DFT results

PET-OMat-S (machine-learned potential) gives Hg3Te7Zn4 (space group R3m) (ordered R3m structure with 29% unlike-atom pairs) a ΔE_f of -0.32 eV atom⁻¹.
SG4 gives AuK3S2 (space group R32) a hole effective mass m_h* harmonically averaged over directions of 2.326 m_e.
LDA predicts that Ba2CoNi3P8 (space group P-4m2) has a N(E) within ~0.4 eV of E_F of 0.454 states/eV per atom.
HSE06 predicts that Fe3Rh4Si (space group I4/mmm) has a calculated band gap E_g of 0.00 eV.
HSE03 gives AlAs2Ga (space group P-4m2) (under +3.6% shear between [100] and [001]) a calculated band gap E_g of 1.66 eV.
LDA predicts that HfNi (space group Pm-3m) (at the lattice parameters of NiTi) has a N(E) within ~0.2 eV of E_F of 0.795 states/eV per atom, an average band velocity magnitude at E_F of 5.728 10⁵ m/s and a largest on-site spin moment of 0.000 μ_B.
r2SCAN predicts that Hf3B4 (space group Immm) (at 15 GPa) has a longest Hf bond length in the first coordination shell of 2.681 Å and a relative volume change of -5.894 %.
r2SCAN predicts that GeRh5 (space group C2/m) has a minimum first-shell coordination distance d_min of Ge of 2.674 Å and a longest Ge bond length in the first coordination shell of 2.711 Å.
LDA predicts that BaHfO6SrV (space group F-43m) (FM state) has a magnetic moment of 0.09 μ_B/atom.
HSE06 gives Zn2In2As2SeS (space group Pm) (+3.38% shear strain between [100] and [010]) a calculated minimum direct band gap of 0.916 eV and a median energy of optical excitations of 5.192 eV.
HSE06 predicts that Cd3S2Se (space group P63mc) (2 GPa) has a calculated band gap E_g of 1.85 eV.
r2SCAN predicts that Pb2SrTe3 (space group P-3m1) has an electron effective mass of 0.20 m_e.
HSE06 gives SnMo2Se4Te2 (space group Cm) a N(E) within ~0.2 eV of E_F of 0.227 states/eV per atom.
r2SCAN predicts that Sr2ZrAu3Sb4 (space group P-4m2) has a ΔE_f of -0.62 eV atom⁻¹.
PBEsol predicts that CO2 (space group P6322) has an average volume per atom of 8.8 Å³ per atom. Experimentally, CO2 (Pa-3) has a volume of 14.82 Å³/atom (150 K, diffraction).
BEEF-vdW gives FeO4Y2 (space group I4/mmm) (4 GPa) a calculated band gap E_g of 0.00 eV.
PBEsol gives PbPdTi (space group F-43m) a calculated band gap E_g of 0.39 eV.
rMS-RPBEl gives S4Se2SnV2 (space group P3m1) a N(E) within ~0.2 eV of E_F of 0.509 states/eV per atom, a spin polarization near the Fermi level of -40.92 % and a largest on-site spin moment of 0.947 μ_B.
HSE06 predicts that LiO6Ti2Y (space group R3) (+1% strain applied along the [11-20] axis) has a calculated minimum direct band gap of 4.836 eV, a strain energy of 0.359 meV/atom and a σ (uniaxial, tension positive) of 1.225 GPa.
LDA predicts that AgCo (space group R-3m) ((0001)-plane biaxial strain: +1.6%) has a N(E) within ~0.2 eV of E_F of 1.227 states/eV per atom, an average band velocity magnitude at E_F of 3.063 10⁵ m/s, a spin polarization near the Fermi level of -75.17 %, a largest on-site spin moment of 1.684 μ_B, a magnetocrystalline anisotropy per atom (positive favours an easy axis over an easy plane) of -0.080 meV/atom and a K_MCA (> 0 for an easy axis) of -0.956 MJ/m³.
CHGNet 0.3.0 (machine-learned potential) gives Br6Cs2Te (space group Fm-3m) (at the lattice parameters of Cs2TeI6) a longitudinal wave velocity of the polycrystalline aggregate of 1.592 km/s, a speed of sound (shear waves, polycrystal) of 0.668 km/s and a Θ_D (elastic) of 61.86 K.
PBEsol gives Ni2RuW (space group I4/mmm) a N(E) within ~0.2 eV of E_F of 1.085 states/eV per atom, an average band velocity magnitude at E_F of 2.475 10⁵ m/s, a VRH shear modulus G of 124.7 GPa, an isotropic Young's modulus in the Voigt–Reuss–Hill (VRH) scheme of 327.4 GPa, an elastic tensor component C11 of 408.2 GPa and an elastic tensor component C12 of 273.3 GPa.
MACE-MPA-0 (machine-learned potential) predicts that Sn3SiO8 (space group I-42m) has an average volume per atom of 11.0 Å³ per atom.
HISS gives Cu3In8Ir (space group Pm-3m) an average volume per atom of 21.0 Å³ per atom.
r2SCAN+rVV10 predicts that Ga2V (space group P6222) has an average volume per atom of 14.7 Å³ per atom.
r2SCAN predicts that L12 AlNi3 (-0.8% strain applied along the [111] axis) has a magnetic moment of 0.22 μ_B/atom. Experiment gives unstrained AlNi3 (L12, Pm-3m) a saturation moment per atom of 0.0575 μB.
r2SCAN predicts that AsBaRb (space group P-62m) has a compression modulus of 25 GPa.
rSCAN gives GaN2NiZr4 (space group P-6m2) (at the lattice parameters of Ti4NiGaN2) a N(E) within ~0.2 eV of E_F of 0.554 states/eV per atom.
MACE-MPA-0 (machine-learned potential) predicts that As3B4N (space group P-43m) has an average volume per atom of 12.1 Å³ per atom.
optB88-vdW gives In2Ga3Al2P7 (space group R3m) a calculated band gap E_g of 1.13 eV.
BLYP gives CaRhCoP2 (space group I-4m2) (+1.5% biaxial strain in the (100) plane, other dimensions held) (remark: doubtful: the average over energy may be far from the value at the Fermi level itself, and can even change the other way) a N(E) within ~0.2 eV of E_F of 0.623 states/eV per atom.
TPSS predicts that LiRuO3 (space group R-3c) has a calculated band gap E_g of 0.00 eV.